First-principles data

Calculations on monoclinic As1 Cd2 P3 Si2 in C2 with r²SCAN+D4 (remark: doubtful: it includes the strain energy of another functional's geometry) yield an energy relative to the composition-weighted average of CdSiP2 and CdSiAs2 in their I-42d forms of 3.358 meV/atom.

With PBEsol, we obtain for tetragonal Al2 Rh1 Ta1 (110) in P4/mmm (12.4 Å slab) an E_surf of 2.22 J/m².

Calculations on orthorhombic Ca2 Sr1 Zn2 in Cmmm with HSE06 yield a calculated energy gap of 0.00 eV.

With PBEsol, we obtain for monoclinic Al4 Ga2 N5 P1 in C2 a calculated energy gap of 0.22 eV.

With PBEsol, we obtain for tetragonal Be1 Hg3 S4 (100) in I-42m (11.2 Å slab) an ionisation energy of 6.29 eV.

With HSE06, we obtain for orthorhombic Ru2 Ta3 W1 (001) in Imma (13.4 Å slab) a mean density of states in a window of roughly ±0.2 eV centred on EF of 0.386 states/eV per atom.

With r2SCAN, we obtain for a neutral Sr-on-Ba antisite (Sr_Ba) in cubic Ba1 Co1 O6 Sr1 W1 in F-43m (cell size N_atoms = 40) (remark: not the ground state) an average outward displacement of the defect's nearest neighbors of -0.034 Å and a largest displacement of a host atom of 0.170 Å.

Calculations on a neutral vacant Ti site (Vac_Ti) in tetragonal P1 Pt5 Ti1 in P4/mmm (cell size N_atoms = 28) with r²SCAN+D3(BJ)-ATM (remark: doubtful) yield a mean density of states in a window of roughly ±0.4 eV centred on EF of 0.311 states/eV per atom.

Calculations on rhombohedral Au1 Cu1 Pt2 (10-10) in R-3m (8.0 Å slab) with EAM (force field) yield an E_surf of 1.90 J/m².

Calculations on a neutral vacant Rh site (Vac_Rh) (4-fold site) in tetragonal Ca1 Ge2 Rh2 in P4/nmm (pure-element reservoirs, 30-atom supercell) with r2SCAN yield an E_f of 1.85 eV.

Calculations on C substituting for N (C_N) in trigonal N1 Sc1 Zr1 in P3m1 (substituted fraction x = 1/9) with r2SCAN yield an a of 3.256 Å, a c-axis lattice parameter of 5.368 Å, an average distance from the dopant site to its 6 nearest neighbors of 2.271 Å and a lattice volume change on a per-atom basis of 0.844 %.

Calculations on Sc6NiGa5 in Cmmm with PET-OMat-S (machine-learned potential) yield a V/N of 18.4 Å³ per atom.

Calculations on monoclinic B2 Ti3 Zr1 in Cm with r2SCAN yield a mean density of states in a window of roughly ±0.4 eV centred on EF of 0.769 states/eV per atom, a VRH shear modulus G of 95.52 GPa, an aggregate Young's modulus Y (VRH) of 235.8 GPa, an energy relative to the composition-weighted average of Zr2B and Ti2B in their C2/m forms of 44.29 meV/atom, a polycrystalline Poisson's ratio ν (Hill average) of 0.234 and a longitudinal wave velocity of the polycrystalline aggregate of 7.373 km/s.

With HSE06, we obtain for tetragonal Ga1 Pd1 Rh1 Zn1 (110) in P4mm (8.6 Å slab) a vacuum work function of 4.77 eV.

Calculations on Fe2Ru3Co4Ni in Pm with PBEsol yield a V/N of 11.4 Å³ per atom.

With SOGGA, we obtain for Sc substituting for Y in CaY2Pd in P4/mmm (1 in 16) a substitution energy E_sub of 0.15 eV.

With M06-SX, we obtain for tetragonal Mg2 Si1 Sn1 Sr1 in I4mm a mean density of states in a window of roughly ±0.4 eV centred on EF of 0.238 states/eV per atom.

Calculations on ScTi7As8 in Cm with PET-MAD-S 1.6 (machine-learned potential) yield a bulk elastic modulus of 107 GPa.

With r²SCAN+rVV10, we obtain for rhombohedral Cl6 La1 Na3 in R-3 an E_f of -2.37 eV/atom.

With r²SCAN+SOC, we obtain for tetragonal Au1 In1 Te2 (001) in I-42m (6.9 Å slab) a calculated Eg (direct) of 1.927 eV.

With PBEsol, we obtain for the (10-10) surface of Y6AlSb2 in P-62m (21.2 Å film) a calculated energy gap of 0.00 eV.

Calculations on orthorhombic Ag3 Au1 (001) in Cmcm (9.4 Å slab) with BLYP yield a mean density of states in a window of roughly ±0.2 eV centred on EF of 0.228 states/eV per atom.

Calculations on monoclinic Sb2 Se1 Te2 in P2/m with vdW-DF3-opt2 yield a V/N of 31.1 Å³ per atom. Measurements on Sb2 Se1 Te2 (R-3m) find a volume of 30.32 Å³/atom (302 K, diffraction).

Calculations on MnTa2S4Se2 in P3m1 with r²SCAN+rVV10 (remark: not the ground state) yield an a of 3.352 Å and a c-axis lattice parameter of 18.97 Å.

Calculations on Sn substituting for In (Sn_In) in orthorhombic Co1 Cu1 In1 in Cmcm (substituted fraction x = 1/8) with r2SCAN yield a mean density of states in a window of roughly ±0.4 eV centred on EF of 0.507 states/eV per atom, a spin polarisation of the electronic states near the Fermi level of 1.10 %, a net magnetic moment of the simulation cell (spin only) of 0.243 μB and a largest local spin magnetic moment μ_spin of 1.760 μB.

Calculations on Ti3Pd7 in C2/m with PBEsol (remark: without LO-TO splitting) yield a highest-frequency Γ mode without LO–TO splitting of 247 cm⁻¹.

Calculations on tetragonal Ba1 I2 Mg1 S2 Sr1 in I4mm with LDA yield a directional harmonic mean hole mass ⟨1/mh*⟩⁻¹ of 0.788 mₑ.

With HSE06, we obtain for monoclinic F1 Hf1 S2 Tl1 in P2_1/m an a of 7.996 Å, a b-axis lattice constant of 3.694 Å, a c-axis lattice parameter of 8.631 Å, a density of 6.345 g/cc, an average nearest-neighbor distance of 2.396 Å and a β angle of the conventional unit cell of 106.9 degrees.

Calculations on a neutral vacant Zn site (Vac_Zn) in orthorhombic Co1 O4 Sn1 Zn1 in Imma (cell size N_atoms = 28) with SCAN+rVV10 (remark: doubtful: the moment doesn't fit the electron count, so bands are partly filled on this k-mesh) yield a net magnetic moment of the simulation cell (spin only) of 13.67 μB and a largest local spin magnetic moment μ_spin of 2.877 μB.

With SevenNet-l3i5 (machine-learned potential), we obtain for monoclinic Co2 Ni2 Ru1 in C2/m an E_f of 0.05 eV/atom.

Calculations on monoclinic Cd4 S2 Se2 Te1 Zn1 in C2 with r2SCAN yield a me* of 0.11 mₑ.

With r2SCAN, we obtain for tetragonal Ga4 Sc1 V2 (101) in I4/mmm (16.0 Å slab) an E_surf of 1.66 J/m².